We ran HSE06 hybrid DFT on trigonal ZrSnSSe3 (P3m1) and found that its calculated Eg (direct) is 1.542 eV.
We ran PET-OMat-S (machine-learned potential) on monoclinic ordered Ga0.75Al0.25P0.25Sb0.75 (Cm) (+2.4% shear strain between [100] and [010]) and found that its E_strained − E_unstrained is 1.182 meV atom⁻¹ and its τ_shear is 0.579 GPa.
When tetragonal CaCuO2 (P4/mmm) (+3.6% biaxial strain in the (001) plane) is calculated with r2SCAN meta-GGA, the mean density of states in a window of roughly ±0.2 eV centred on EF is 0.188 states/eV per atom and the ⟨vF⟩ is 6.382 10⁵ m/s.
When cubic Pt4C (Pm-3m) (on the lattice of Ir4C) is calculated with DFT-LDA, the calculated band-gap energy is 0.00 eV.
We ran DFT (PBE) on tetragonal TiNb2MoCo8 (P-4m2) and found that its mean density of states in a window of roughly ±0.4 eV centred on EF is 1.536 states/eV per atom, its degree of spin polarisation around EF is -16.61 % and its maximum site-projected spin moment is 0.724 μ_B.
We ran r2SCAN meta-GGA on rhombohedral CdSnO3 (cadmium metastannate) (R32) and found that its elastic stiffness constant C33 is 221.1 GPa, its elastic stiffness constant C44 is 53.94 GPa, its Poisson's ratio νH in the Hill approximation is 0.350, its speed of sound (longitudinal, polycrystalline) is 5.692 km/s, its vt (polycrystal) is 2.733 km/s and its Debye temperature from elastic wave velocities is 390.2 K. In experiments on CdSnO3 (perovskite structure, Pnma), the longitudinal speed of sound is 6.33 km/s (polycrystal) and the transverse speed of sound is 3.38 km/s (polycrystal).
We ran PET-OMat-S+D3(BJ) (machine-learned potential) on monoclinic GaAl2P3 (Cc) and found that its E_f is -0.52 eV per atom.
When orthorhombic ordered Si1.5Ge0.5C (Pmm2) (-0.8% biaxial strain in the (010) plane) is calculated with DFT (PBEsol) (remark: doubtful: the k-mesh, or the interpolation on it, may be too coarse), the cell volume per atom is 12.9 Å3/atom.
We ran PBE+D3(BJ) on KF (Fm-3m) (+1.2% biaxial strain in the (111) plane) and found that its cell volume per atom is 19.3 Å3/atom. In the lab, unstrained KF (Fm-3m) shows a volume of 19.11 Å³/atom (diffraction).
We ran DFT (PBEsol) on L10 NiFe (P4/mmm) (-0.75% biaxial strain in the (001) plane) and found that its calculated band-gap energy is 0.00 eV.
When tetragonal cesium superoxide (at 4 GPa) is calculated with rSCAN, the mean density of states in a window of roughly ±0.2 eV centred on EF is 2.098 states/eV per atom and the ⟨vF⟩ is 1.105 10⁵ m/s.
When rhombohedral AsSbSeTe2 (R3m) is calculated with MACE-MPA-0+D3(BJ) (machine-learned potential), the bulk modulus K is 25 GPa.
When tetragonal SrHfO3 (strontium hafnate) (P4/mbm) (-4.5% biaxial strain in the (110) plane) is calculated with PET-OMAD-S (machine-learned potential), the cell volume per atom is 12.6 Å3/atom.
When orthorhombic CoAg2Cu (Pmm2) is calculated with DFT (PBEsol), the E_f is 0.33 eV per atom.
We ran PET-OMAD-S (machine-learned potential) on rhombohedral ZrNbN2 (R-3m) and found that its cell volume per atom is 11.1 Å3/atom.
We ran DFT (PBE) on CdPbSi2O7 (C2) and found that its E_f is -1.94 eV per atom.
When tetragonal Cs2SnCdCl6 (P4/mmm) is calculated with DFT-LDA, the lowest zone-center optical phonon frequency (negative if imaginary) is 33.16 cm-1.
We ran PBE+D4 on rhombohedral InS (indium monosulfide) (R3m) and found that its cell volume per atom is 26.1 Å3/atom. When InS (Pnnm) is measured, the volume is 23.29 Å³/atom (diffraction).
We ran r2SCAN meta-GGA on hexagonal Cu3V2Sb4 (P63/mmc) (-1.5% uniaxial strain along [1-100]) and found that its mean transverse strain ε_trans is 0.405 %.
When PdSi (Fm-3m) is calculated with DFT-LDA, the cell volume per atom is 15.3 Å3/atom. As measured, PdSi (Pnma) has a volume of 14.65 Å³/atom (diffraction).
When double perovskite Ba2CaTeO6 is calculated with DFT (PBEsol) (remark: doubtful), the ε(0) is 18.5.
When trigonal ordered Sn0.25Ge0.75 (P3m1) (-1.2% uniaxial strain along [0001]) is calculated with DFT-LDA, the E_strained − E_unstrained is 1.479 meV atom⁻¹ and the σ (uniaxial, tension positive) is -1.432 GPa.
When hexagonal TaPbSe2 (P-6m2) (-2% uniaxial strain along [11-20]) is calculated with DFT-LDA (remark: doubtful), the E_strained − E_unstrained is 3.598 meV atom⁻¹.
When monoclinic Ti2RuCu (P21/m) is calculated with PET-OMat-S (machine-learned potential), the bulk modulus K is 133 GPa.
When trigonal HfTaFe4 (P-3m1) is calculated with DFT (PBE), the unit cell dimension a is 4.865 Å and the c-axis length is 7.948 Å.
We ran DFT (PBE) on orthorhombic FeSb2 (iron diantimonide) (Pnnm) and found that its mean density of states in a window of roughly ±0.2 eV centred on EF is 0.803 states/eV per atom, its degree of spin polarisation around EF is -65.77 % and its maximum site-projected spin moment is 1.046 μ_B.
We ran PET-OMat-S (machine-learned potential) on T2-Mo5B2Si (at 15 GPa) and found that its cell volume per atom is 12.1 Å3/atom. Experiment gives Mo5B2Si (I4/mcm) at ambient pressure a volume of 12.46 Å³/atom (diffraction).
When TiSi2-type titanium digermanide (+0.75% uniaxial strain along [010]) is calculated with MACE-MPA-0 (machine-learned potential), the E_strained − E_unstrained is 0.686 meV atom⁻¹ and the σ (uniaxial, tension positive) is 1.815 GPa.
We ran DFT-LDA on monoclinic ordered WSe0.75Te1.25 (Pm) (+0.5% biaxial strain in the (001) plane) and found that its mean density of states in a window of roughly ±0.4 eV centred on EF is 0.272 states/eV per atom.
When monoclinic ordered Mg0.125Zn0.875O (Pm) is calculated with DFT (PBEsol), the calculated band-gap energy is 0.86 eV.
When orthorhombic Sr4Fe4O11 (Cmmm) is calculated with DFT (PBEsol), the mean density of states in a window of roughly ±0.4 eV centred on EF is 0.386 states/eV per atom, the degree of spin polarisation around EF is -31.74 % and the maximum site-projected spin moment is 2.789 μ_B. As measured, Sr4Fe4O11 (Cmmm) has an ordered moment of 3.55 μB (orthorhombic oxygen-vacancy-ordered perovskite, powder, for Fe, neutron diffraction).
When monoclinic ordered Sn0.5Ge0.5O2 (Cc) is calculated with DFT (PBE), the E_f is -1.41 eV per atom.